First-principles data

Formula & Symmetry & System & Theory & Result & expt. \\
\hline
MgNi4Ga3 & R-3m, no. 166 & at p = 8 GPa & PBEsol & density of states within about 0.2 eV of the Fermi level 0.439 states/eV per atom & - \\
carbon dioxide & Pbcn, no. 60 & -0.75% biaxial strain parallel to (100) & r2SCAN+D3(BJ) & volume 14 Å³/atom & unstrained CO2 (Pa-3): volume 14.82 Å³/atom (150 K, diffraction) \\
Co3Si & Fm-3m & - & TASK & calculated band gap 0.0 eV & Co3Si (phase not stated): band gap 0 eV (metallic, no gap) \\
cinnabar (mercury sulfide) & - & applied [1-100]–[11-20] shear of +4.5% & vdW-DF & hole mass (harmonic mean over directions) 0.975 m_e; energy relative to the unstrained cell 2.547 meV/atom; shear stress 0.762 GPa & - \\